Calculated properties

[r2SCAN+rVV10] Sc2O2S (P63/mmc), (21-30) surface: surface energy = 1.35 J/m²
[LAK] monoclinic ordered Sr1.25Ca0.75Si (Pm, #6): volume = 31.1 Å³ per atom
[TASK] monoclinic Na5GaGe2 (P2_1/m, #11): calculated band gap = 1.00 eV
[r2SCAN] TiVGaN (P63mc), (10-13) surface: surface energy = 2.06 J/m²
[r2SCAN] C36 TiCo2 (P6_3/mmc, #194) (remark: the magnetic order is undecided): largest atomic moment = 1.64 μB, magnetisation = 0.62 T, size of the spin polarisation at Fermi level = 38 %
[r2SCAN] hexagonal ScNi3Ge2 (P6_3/mmc, #194): volume = 13.8 Å³ per atom
[HSE06] K2Ga2Sb2O7 (P-3m1): calculated band gap = 4.42 eV
[r2SCAN] antifluorite Na2O: volume = 13.8 Å³ per atom; vs experiment: volume = 14.25 Å³/atom (diffraction)
[r2SCAN] monoclinic Ra3RuO6 (C2/m, #12) (remark: the magnetic order is undecided): magnetic moment = 0.20 μB per atom
[r2SCAN] hexagonal Ca5Ir19P12 (P-62m, #189): formation energy = -0.80 eV per atom
[GW (G0W0@HSE06)] tetragonal Ba3PbF8 (I4/mmm, #139): calculated band gap = 9.11 eV
[HSE06] SrLaMnSbO6 (Pc): calculated band gap = 3.49 eV